compound	symmetry	lab value	theory	remark	E_form [eV/atom]
BeHgZn2Te4	#82	-	PBEsol	-	-0.31
MgLa2GeO6	R-3	-	SevenNet-l3i5 (machine-learned potential)	-	-2.84
NbVPt2	#123	-	r2SCAN	-	-0.65
BaCuAs	#187	-	PBEsol	-	-0.77
B2 ScZn	Pm-3m	formation enthalpy -83 kJ/mol, or -0.4301 eV/atom (298 K, high-temperature direct synthesis calorimetry)	r2SCAN	-	-0.42
wurtz-stannite Ag2CdSiS4	-	-	PBEsol	-	-0.48
Ca6AlPbO2	Fm-3m	-	LAK	doubtful: it includes the strain energy of another functional's geometry	-1.52
Ti2NbAl3	#65	-	PBEsol	-	-0.39
WInAl2	#139	-	MACE-MPA-0 (machine-learned potential)	-	0.18
DyMn2GeSi	#107	-	r2SCAN	doubtful: it includes the strain energy of another functional's geometry	-0.53
GeB2ZrS3O3	#1	-	r2SCAN	-	-1.68
W3Rh	#221	-	MS0	-	0.12